Within BEEF-vdW, Ca on the Cr site in Cr2Ti (space group #227) (1-in-16 replacement) (remark: doubtful: it includes the strain energy of another functional's geometry) is found to have a substitutional energy of 5.09 eV.
Within r2SCAN meta-GGA, FeNbP (space group #62) is found to have an average volume per atom of 12.6 Å³ per atom.
Within HSE06 hybrid DFT, Hg2Cd2SSe3 (space group #160) is found to have a computed largest energy gap near the Fermi level of 0.489 eV and a computed gap between the highest occupied and lowest unoccupied levels of 0.489 eV.
Within optPBE-vdW, a freestanding sheet of Ni2TeSe3 (space group #166) (N = 2 layers) is found to have a cleaving energy of 0.43 J/m².
zinc blende GaN (space group #216) was studied in MACE-MPA-0+D3(BJ) (machine-learned potential), where its average volume per atom equals 11.4 Å³ per atom. Experimentally, GaN (P63mc) has a volume of 11.52 Å³/atom (diffraction).
Within HSE06 hybrid DFT, a (010) slab of GaIn4PSb4 (space group #8) (thickness t = 4.5 Å) is found to have an electron affinity (EA) of 3.55 eV.
Within r2SCAN meta-GGA, RhRuLaSiP (space group #5) is found to have a near-Fermi-level density of states (DOS, window half-width ≈ 0.4 eV) of 0.416 states/eV per atom and an energy relative to the composition-weighted average of LaRu2SiP and LaRh2SiP in their I4mm forms of -2.547 meV per atom.
Within r2SCAN meta-GGA, N on the O site (2-fold site) in YC3O6H3 (space group #160) (1-in-12 replacement) is found to have a unit-cell parameter a of 10.42 Å, a lattice parameter c of 3.931 Å, a mean dopant–nearest-neighbour distance of 1.272 Å and a relative change in volume per atom of 0.851 %.
Within HSE12, a (010) slab of CoY2Si2 (space group #12) (thickness t = 4.1 Å) (remark: doubtful: it includes the strain energy of another functional's geometry) is found to have a surface formation energy of 1.62 J/m².
Within GAM, a (10-10) slab of C14 Laves phase Tc2Sc (space group #194) (thickness t = 4.5 Å) is found to have a near-Fermi-level density of states (DOS, window half-width ≈ 0.2 eV) of 1.567 states/eV per atom.
Within r2SCAN meta-GGA, Ni2ZnSn2Pb2 (space group Cm) is found to have a mass per unit volume of 9.552 g/cm³, an avg. NN distance r_NN of 2.628 Å, a mean interatomic distance between tin and its 4 nearest neighbouring atoms of 2.743 Å and a mean interatomic distance between lead and its 4 nearest neighbouring atoms of 2.759 Å.
Within r2SCAN meta-GGA, a (110) slab of In2PdSc (space group #12) (thickness t = 9.0 Å) is found to have a work function φ of 4.00 eV.